Calculated properties

TaSe4 (space group P4/mcc) | DFT-r2SCAN | second-order elastic constant C44 29.17 GPa | νH 0.225 | isotropic aggregate VP 3.912 km s⁻¹ | polycrystalline transverse sound velocity 2.330 km s⁻¹ | Debye temperature derived from elastic moduli 270.6 K
Co₃Pt₆Cu₂Ni (space group C2/m, no. 12) | MACE-MPA-0 (machine-learned potential) | polycrystalline transverse sound velocity 2.395 km s⁻¹ | Debye temperature derived from elastic moduli 332.9 K
alpha-Sr2CrO4 (space group I4/mmm) | PBEsol+DMFT | calculated bandgap energy 0.00 eV; vs experiment: Sr2CrO4 (I4/mmm): band gap = 0.3 eV (film, in-plane optical conductivity)
InAl₃P₄ (space group P3m1, no. 156), [0001]–[1-100] shear strain: +4.5% | DFT-PBEsol | low-frequency dielectric constant 11.3